{"formula": "HgNb2O6", "sg": "C2/m, #12", "xc": "r2SCAN+D4", "remark": "without LO-TO splitting", "highest-frequency Γ mode without LO–TO splitting [1/cm]": 870}
{"formula": "ilmenite sodium bismuthate", "xc": "r2SCAN", "remark": "without LO-TO splitting", "highest-frequency Γ mode without LO–TO splitting [1/cm]": 567}
{"formula": "BaLa2S4", "sg": "I-42d, #122", "xc": "r2SCAN+rVV10", "remark": "without LO-TO splitting", "highest-frequency Γ mode without LO–TO splitting [1/cm]": 282}
{"formula": "Na3TlCl4", "sg": "Pm-3m, #221", "xc": "r2SCAN", "remark": "without LO-TO splitting", "highest-frequency Γ mode without LO–TO splitting [1/cm]": 157}
{"formula": "SnBrF", "sg": "Cmce, #64", "xc": "r2SCAN+rVV10", "remark": "without LO-TO splitting", "highest-frequency Γ mode without LO–TO splitting [1/cm]": 404}
{"formula": "strontium chlorate (Sr(ClO3)2)", "sg": "Fdd2, #43", "xc": "r2SCAN+rVV10", "remark": "without LO-TO splitting", "highest-frequency Γ mode without LO–TO splitting [1/cm]": 1038}
{"formula": "zircon-type terbium vanadate", "xc": "r2SCAN", "remark": "without LO-TO splitting", "highest-frequency Γ mode without LO–TO splitting [1/cm]": 915, "measured": "highest zone-centre phonon 885 cm⁻¹ (Raman)"}
{"formula": "SrAu2O4", "sg": "I41/a", "xc": "r2SCAN", "remark": "without LO-TO splitting", "highest-frequency Γ mode without LO–TO splitting [1/cm]": 624}
{"formula": "lanthanum metaphosphate (LaP3O9)", "sg": "C2/c, #15", "xc": "r2SCAN", "remark": "without LO-TO splitting", "highest-frequency Γ mode without LO–TO splitting [1/cm]": 1272}
{"formula": "tricalcium tungstate (Ca3WO6)", "sg": "R3, #146", "xc": "PBEsol", "remark": "without LO-TO splitting", "highest-frequency Γ mode without LO–TO splitting [1/cm]": 790, "measured": "Ca3WO6 (P21/c): highest zone-centre phonon 810 cm⁻¹ (polycrystal, Raman)"}
{"formula": "ReSbO6", "sg": "R-3, #148", "xc": "r2SCAN", "remark": "without LO-TO splitting", "highest-frequency Γ mode without LO–TO splitting [1/cm]": 975}
{"formula": "CsCaTaO4", "sg": "P21/m", "xc": "r2SCAN", "remark": "without LO-TO splitting", "highest-frequency Γ mode without LO–TO splitting [1/cm]": 780}